Compound & Space group & Case & measured & Functional & Mean atomic volume [Å³ per atom] \\
\hline
cuprostibite (dicopper antimonide) & - & biaxially strained by +1.5% in the (001) plane & unstrained Cu2Sb (P4/nmm): volume = 16.28 Å³/atom (diffraction) & r2SCAN & 16.4 \\
bismuth oxide fluoride & R-3m & - & BiOF (P4/nmm): volume = 14.66 Å³/atom (diffraction) & SevenNet-l3i5 (machine-learned potential) & 16.0 \\
Ni2Si & Pnma & +1% uniaxial strain along [100] & unstrained Ni2Si (Pnma): volume = 10.92 Å³/atom (diffraction) & PET-OMat-S (machine-learned potential) & 11.0 \\
MoHfSi & P3m1 & - & - & PET-OMAD-S (machine-learned potential) & 17.4 \\
Sn5CdO6 & Pmm2 & biaxially strained by -1.5% in the (001) plane & - & LDA & 16.2 \\
epsilon-elemental iron & - & [11-20] axis strained uniaxially by -1.5% & unstrained Fe (Im-3m): volume = 11.70 Å³/atom (8 K, diffraction) & PET-OMAD-S (machine-learned potential) & 9.7 \\
V4Co4SnSi3 & P-43m & - & - & r2SCAN & 13.7 \\
TiTaC2 & P4/mmm & - & - & MACE-MPA-0 (machine-learned potential) & 10.7 \\
NbTaN2 & C2/m & - & - & PBE & 10.9 \\
ZnCd2Pt & P4/mmm & - & - & SevenNet-l3i5 (machine-learned potential) & 18.3 \\
V2HfN3 & P-3m1 & - & - & PET-OMAD-S (machine-learned potential) & 9.5 \\
Sn2STe & R-3m & - & - & PW91 & 28.5 \\